Mg₂Cd₄S₅Se (space group No. 8) by LDA → theoretical largest energy gap near the Fermi level 1.532 eV, theoretical E_gap (HOMO-LUMO) 1.532 eV
AuInTe₂ (space group No. 4), (1 0 0) slab, 6.8 Å film by optB88-vdW → theoretical lowest direct bandgap 1.178 eV
CsKSb₃ (space group No. 69) by r²SCAN → a 9.250 Å, cell length b 10.92 Å, lattice parameter c 17.71 Å
CaHf4S8 (space group R-3m), Zr substituting for Hf (site 1 of 2), 1 in 8 by r²SCAN → a 7.238 Å, lattice parameter c 20.02 Å, average of the 6 shortest interatomic distances from the doping site 2.577 Å, change in average atomic volume 0.668 %
Zr₂Pt₉Sn (space group No. 123), Co dopant on a Pt site (site 2 of 4), 1 in 18 by r²SCAN → DOS within ~0.4 eV of E_F 0.258 states/eV per atom, spin polarization P close to the Fermi level -35.23 %, net magnetic moment of the simulation cell (spin only) 1.278 μB, maximum site-projected spin moment 1.611 μB
Pd₂AuZn (space group No. 225) by PET-OMat-S (machine-learned potential) → atomic volume 15.7 A^3/atom
La₃Pd₆Zn₂Al (space group No. 164), (101̄0) slab, 4.9 Å film by r²SCAN → E_surf 1.04 J/m^2
LaAlSiO₅ (space group No. 15) by HSE06 → ΔH_f -3.31 eV atom⁻¹
BaIrP (space group P213) by r2SCAN+SOC → DOS within ~0.4 eV of E_F 0.312 states/eV per atom
In2GaN3 (space group Cc), neutral O interstitial, 36-atom cell by r²SCAN → maximum change in position of a host atom 0.592 Å
MnTa2F12 (space group P-1), sheet, 2 layers by HSEsol → theoretical energy band gap 5.34 eV
alpha-silver gallium oxide, Hg dopant on an Ag site, 25% Hg by r²SCAN → a 2.990 Å, lattice parameter c 19.02 Å, average of the 2 shortest interatomic distances from the doping site 2.237 Å, change in average atomic volume 2.528 %
Al₃In₂GaSe₆ (space group No. 8) by rev-vdW-DF2 → ΔH_f -0.63 eV atom⁻¹
LaFe2AlO6 (space group Imm2), (100) surface, 5.6 Å film by CHGNet 0.3.0 (machine-learned potential) → E_surf 0.66 J/m^2
2H-silver aluminum oxide by BEEF-vdW → theoretical largest energy gap near the Fermi level 1.514 eV, theoretical E_gap (HOMO-LUMO) 1.514 eV [expt.: AgAlO2 (Pna21): optical gap = 2.8 eV (give or take 0.1, at an unstated temperature, by diffuse reflectance, on a powder)]
AgCu2O4 (space group C2/c) by r²SCAN → a 7.727 Å, cell length b 10.09 Å, lattice parameter c 5.464 Å